Compound & Symmetry & Case & Functional & Result & lab value \\
\hline
tetragonal Mg₂CdZnO₄ & #123 & uniaxial [110] strain of +2% & GGA-PBE & lattice constant a 4.495 Å; lattice constant c 4.419 Å; density 5.403 g/cm³; mean distance to the nearest neighbour 2.209 Å; shortest distance from Zn to its first shell of neighbours 2.209 Å; longest distance from Zn to its first shell of neighbours 2.247 Å & - \\
hexagonal WO3 & P6/mmm & at 10 GPa & GGA-PBE & lattice constant a 7.317 Å; lattice constant c 3.781 Å; density 6.588 g/cm³; mean distance to the nearest neighbour 1.892 Å; shortest distance from W to its first shell of neighbours 1.890 Å; longest distance from W to its first shell of neighbours 1.894 Å & WO3 (P21/c) at ambient pressure: density = 7.13 g/cm³; WO3 (P6/mmm) at ambient pressure: a = 7.298, c = 3.899 Å (powder, diffraction) \\
orthorhombic TiBi₂S₆ & #43 & (001)-plane biaxial strain: -1.5% & GGA-PBE & lattice constant a 7.261 Å; lattice constant b 16.73 Å; lattice constant c 20.68 Å; density 3.480 g/cm³; mean distance to the nearest neighbour 2.246 Å; shortest distance from Bi to its first shell of neighbours 2.506 Å & - \\
tetragonal Zr₂GeSiO₈ & #82 & uniaxial [001] strain of -3.6% & GGA-PBEsol & lattice constant a 4.850 Å; lattice constant c 10.12 Å; density 5.733 g/cm³; mean distance to the nearest neighbour 1.789 Å; shortest distance from Ge to its first shell of neighbours 1.769 Å; longest distance from Ge to its first shell of neighbours 1.769 Å & - \\